| Crystal | Symmetry | System | observed | Functional | Remark | Result |
|---|---|---|---|---|---|---|
| MgMnCu<sub>2</sub>N | P4/mmm | - | - | TM | - | enthalpy of formation 0.1 eV/atom |
| Ca<sub>3</sub>Sc<sub>4</sub>O<sub>9</sub> | R3 | - | - | vdW-DF-C09 | doubtful: it includes the strain energy of another functional's geometry | enthalpy of formation -3.6 eV/atom |
| Sn4GeTe5 | R-3m | - | - | DFT-r2SCAN | - | volume per atom 31 A^3/atom |
| β-oxygen | - | - | - | HSE06+D3(BJ) | - | volume per atom 19 A^3/atom |
| RhNiZnGa | F-43m | +1.2% isotropic strain within the (110) plane | - | PBEsol+DMFT | - | largest long-lived d-shell local moment in the paramagnetic state 0.091 Bohr magnetons; largest equal-time local magnetic moment of any d shell 1.103 Bohr magnetons; ratio of the quasiparticle effective mass to the band mass 1.225 |
| Co3Ni3GeSi5 | Pmm2 | -1.5% biaxial strain in the (001) plane | - | DFT-PBEsol | - | density of states N(E) averaged over approximately E<sub>F</sub> ± 0.4 eV 0.411 states/eV per atom; spin polarisation near the Fermi level -17.70 %; maximum local spin moment 0.462 Bohr magnetons; energy relative to the unstrained structure 6.120 meV atom⁻¹; average in-plane normal stress (+ tensile, − compressive) -5.816 GPa |
| La2Ti2O7 | P21 | - | a = 7.809, b = 5.546, c = 13.014 Å (powder diffraction, on the paper's own axes), density = 5.78 g/cm³ (monoclinic layered perovskite, theoretical density from unit cell) | DFT-r2SCAN | - | lattice parameter a 7.783 Å; length of lattice vector b 5.562 Å; c 13.08 Å; ρ<sub>calc</sub> 5.759 g cm⁻³; average nearest-neighbor distance 1.977 Å; cell angle beta (conventional cell) 98.58 ° |
| Mn4Fe4Ni | I4/mmm | - | - | MACE-MPA-0 (machine-learned potential) | - | lowest ω<sub>opt</sub>(Γ) (< 0 if imaginary) 75.45 cm^-1 |
| Au<sub>2</sub>Al<sub>2</sub>C<sub>3</sub> | R3m | - | - | DFT-PBEsol | - | enthalpy of formation 0.8 eV/atom |
| ordered Ga<sub>0.5</sub>In<sub>0.5</sub>CrO<sub>4</sub> | P-3m1 | - | - | DFT-r2SCAN | doubtful | electron effective mass 1.62 m0 |
| Au5Al2 | C2/c | - | - | WC | doubtful: it includes the strain energy of another functional's geometry | enthalpy of formation -0.3 eV/atom |
| ordered Mg<sub>0.5</sub>Hg<sub>0.5</sub>S<sub>0.25</sub>Se<sub>0.75</sub> | P3m1 | - | - | DFT (LDA) | doubtful: the gap is so narrow that the bands may be crossed or inverted | computed smallest direct gap 0.109 eV |
| ordered Mg<sub>0.5</sub>Hg<sub>0.5</sub>Te | Pmn2<sub>1</sub> | -1.5% strain applied along the [010] axis | - | vdW-DF2 | - | harmonic mean of the directional hole effective masses 0.391 m0 |
| Pt7Al | Fm-3m | - | - | DFT (LDA) | doubtful: the average over energy may be far from the value at the Fermi level itself, and can even change the other way | density of states N(E) averaged over approximately E<sub>F</sub> ± 0.2 eV 1.093 states/eV per atom |
| KHSe | P2<sub>1</sub>/m | - | - | DFT-r2SCAN | doubtful: it relaxed to a cell whose proportions differ from the given one's by over 8% | volume per atom 26 A^3/atom |
| NaAuI6 | P-1 | - | - | DFT-r2SCAN | doubtful | harmonic mean of the directional hole effective masses 0.483 m0 |
| PtCuGaCd | F-43m | - | - | vdW-DF2 | doubtful: it includes the strain energy of another functional's geometry | enthalpy of formation 0.0 eV/atom |
| Pu<sub>3</sub>Cd | P4mm | - | - | DFT-HSE06 | - | computed electronic band gap 0.0 eV |
| CoNiW<sub>2</sub>P<sub>4</sub> | P-3m1 | - | - | LAK | - | density of states N(E) averaged over approximately E<sub>F</sub> ± 0.2 eV 0.303 states/eV per atom |
| Cr<sub>3</sub>Au<sub>5</sub> | Cmmm | at 6 GPa | - | DFT-PBEsol | not the ground state | volume per atom 16 A^3/atom |
| Kr | Fm-3m | - | - | PET-OMat-S+D3(BJ) (machine-learned potential) | - | isotropic shear modulus μ (Hill approximation) 1.00 GPa; Hill-averaged Young's modulus 2.77 GPa; elastic constant C<sub>11</sub> 4.80 GPa; elastic constant C<sub>12</sub> 3.60 GPa; elastic constant C<sub>44</sub> 1.41 GPa; Poisson's ratio ν<sub>H</sub> in the Hill approximation 0.385 |
| Ca<sub>2</sub>PbBiO<sub>6</sub> | R3 | -1.5% isotropic strain within the (10-10) plane | - | DFT-PBEsol | - | density of states N(E) averaged over approximately E<sub>F</sub> ± 0.2 eV 0.218 states/eV per atom; energy relative to the unstrained structure 3.759 meV atom⁻¹; average in-plane normal stress (+ tensile, − compressive) -2.533 GPa |
| Pd<sub>2</sub>Ga | C2/m | - | - | DFT-r2SCAN | - | density of states N(E) averaged over approximately E<sub>F</sub> ± 0.2 eV 0.277 states/eV per atom; isotropic shear modulus μ (Hill approximation) 42.69 GPa; Hill-averaged Young's modulus 117.6 GPa; Poisson's ratio ν<sub>H</sub> in the Hill approximation 0.378; longitudinal sound velocity v<sub>l</sub> (polycrystalline) 4.518 km/s; transverse sound velocity v<sub>t</sub> of the polycrystalline aggregate 2.004 km/s |
| tetracobalt nitride | Pm-3m | - | - | DFT-PBEsol | - | volume per atom 10 A^3/atom |
| TiAgCo<sub>2</sub> | P4/mmm | - | - | mBEEF | doubtful: it relaxed to a cell whose proportions differ from the given one's by over 8% | net spin moment 0.4 μB per atom |
| cesium diuranate | C2/m | +2.25% isotropic strain within the (001) plane | - | DFT-PBEsol | without LO-TO splitting | maximum zone-center phonon frequency (no LO-TO splitting) 774 cm^-1 |
| Nb<sub>2</sub>WCo<sub>4</sub>Ag | Pmmm | - | - | PET-OMat-S (machine-learned potential) | - | isotropic shear modulus μ (Hill approximation) 81.12 GPa; Hill-averaged Young's modulus 214.2 GPa; Poisson's ratio ν<sub>H</sub> in the Hill approximation 0.320; longitudinal sound velocity v<sub>l</sub> (polycrystalline) 5.349 km/s; transverse sound velocity v<sub>t</sub> of the polycrystalline aggregate 2.751 km/s; Debye characteristic temperature from elastic data 382.3 K |
| IBr<sub>3</sub> | P-1 | in the unit cell of ICl<sub>3</sub> | - | vdW-DF-cx | doubtful | electron effective mass 0.34 m0 |
| BaCo<sub>2</sub>Pb<sub>2</sub> | I4/mmm | - | - | MS0 | - | net spin moment 0.7 μB per atom |
| PtPdHgIn | Pmmm | at 16 GPa | - | DFT-PBEsol | - | volume per atom 16 A^3/atom |
| Mo4AuGeC2 | P-6m2 | - | - | DFT (LDA) | - | volume per atom 13 A^3/atom |
| rocksalt gallium(II) telluride | - | +0.75% strain applied along the [001] axis | unstrained GaTe (monoclinic, C2/m): band gap = 1.7 eV | OFR2 | - | computed electronic band gap 0.0 eV |